[HSE06 hybrid DFT] Li8Ca5MgSi4N12 (space group C2/m): calculated band-gap energy = 3.7 eV
[DFT (PBEsol)] IrFeSc4CsTe2 (space group P4/mmm): volumetric mass density = 5.96 g cm⁻³, energy relative to competing phases = 27 meV/atom, Fermi-level density of states = 0.41 per eV per atom
[r2SCAN+rVV10] Mg2Cd2TeSe3 (space group C2): G-modulus = 15 GPa, E = 41 GPa
[r2SCAN meta-GGA] ScKTe2 (space group R-3m): net magnetization = 0.0 Bohr magnetons per atom
[r2SCAN meta-GGA] ilmenite-type CdGeO3 (10-11) surface: surface energy σ = 1.0 J/m2
[r2SCANh] Pb2HfSc2N2 (space group P-3m1): volumetric mass density = 9.32 g cm⁻³, energy relative to competing phases = 115 meV/atom
[r2SCAN meta-GGA] delta-TiN: cell volume per atom = 9 Å³/atom; vs observed: volume 9.51 Å³/atom (diffraction)
[r2SCAN meta-GGA] Pd5HfSb2 (space group I4/mmm): cell volume per atom = 19 Å³/atom
[r2SCAN+rVV10] In2SeS (space group P3m1): volumetric mass density = 4.39 g cm⁻³, energy relative to competing phases = 159 meV/atom, E_coh per atom = 3.29 eV atom⁻¹
[r2SCAN meta-GGA] Mn2FeOs2Ir (space group C2/m): G-modulus = 130 GPa, E = 328 GPa
[r2SCAN meta-GGA] NiBi2GeO6 (space group R3): bulk elastic modulus = 122 GPa
[r2SCAN meta-GGA] La3Ni4O12 (space group R-3c): net magnetization = 0.1 Bohr magnetons per atom
[r2SCAN+rVV10] Ga3Si4S3 (0001) surface (space group P-3m1): valence band maximum below the vacuum level = 5.2 eV
[the study of doping limits (r2SCAN+rVV10, against HSE06's band edges)] InNaTe2 (space group I4/mcm): Fermi-level limit for hole doping, measured upward from the top of the valence band = -0.15 eV, n-type Fermi-level limit below E_C = 0.16 eV
[DFT (PBEsol)] MoTaC (space group P-3m1), Cu at infinite dilution: copper heat of solution = 2.10 eV, enthalpy of solution of Cu at saturation = 2.10 eV, ΔV per Cu atom = -1.2 Å³, enthalpy of solution at saturation relative to that from the pure element = 0.00 eV
[HSEsol] InBi8Ag7Cs16Br48 (space group Fm-3m): calculated E_gap with SO coupling = 0.94 eV, volumetric mass density = 4.94 g cm⁻³, energy relative to competing phases = 14 meV/atom
[r2SCAN meta-GGA] Sn2RhMg (210) surface (space group Pnma): surface energy σ = 0.7 J/m2
[r2SCAN meta-GGA] ordered ReGa0.5Al0.5Si (space group P4mm): calculated band-gap energy = 0.4 eV
[a learned potential, on slabs that it relaxed and DFT didn't] alpha-MoCs2O4: average surface energy of the equilibrium crystal shape from slabs relaxed with a machine-learned potential rather than DFT = 0.29 J/m2, relative area of the predominant {hkl} family on the equilibrium crystal shape (ECS), from MLIP-optimized slabs without DFT reoptimization = 26 %, Wulff shape flatness (MLIP-relaxed slabs, no DFT relaxation) = 1.15, equilibrium crystal shape (ECS) elongation from MLFF-relaxed slabs without DFT relaxation = 1.04, Wulff shape sphericity (MLIP-relaxed slabs, no DFT relaxation) = 0.95
[r2SCAN meta-GGA] Al4YN5 (space group P6_3mc): formation energy from the elements = -1.5 eV atom⁻¹
[r2SCAN meta-GGA] ScTc (space group Pm-3m): cell volume per atom = 17 Å³/atom
[r2SCAN+rVV10] Al2ZnTe2Se2 (001) surface (space group C2): valence band maximum below the vacuum level = 5.7 eV
[r2SCAN+U] Na2NiO3 (space group Fddd), element: O, face: (1 0 3): formation energy of a surface O vacancy = 0.76 eV
[r2SCAN meta-GGA] Ag2Ge13O24 (space group Pm): net magnetization = 0.0 Bohr magnetons per atom
[r2SCAN+rVV10] HgGaF5 (space group C2/c): net magnetization = 0.0 Bohr magnetons per atom
[DFT (PBEsol)] Pt2Cr3N2 (space group P-3m1): G-modulus = 134 GPa, E = 352 GPa
[optB86b-vdW] AgSb16F47 (space group P1), non-spin-polarized: volumetric mass density = 4.67 g cm⁻³
[r2SCAN meta-GGA] Sr3Al2N4 (space group Pnna), (111) surface: surface energy σ = 1.1 J/m2
[r2SCAN+rVV10] Pt2AuSe6 (space group C2/m): net magnetization = 0.0 Bohr magnetons per atom
[r2SCAN+U] GaCeO3 (space group Pnma), H_i (remark: may include the filling of a band): binding energy of an extra hydrogen atom to the host lattice = -2.87 eV
[r2SCAN meta-GGA] Zr (space group Cmcm): formation energy from the elements = 0.0 eV atom⁻¹
[HSEsol] Ta7BiCs8Si8S40 (space group P1): cell volume per atom = 26 Å³/atom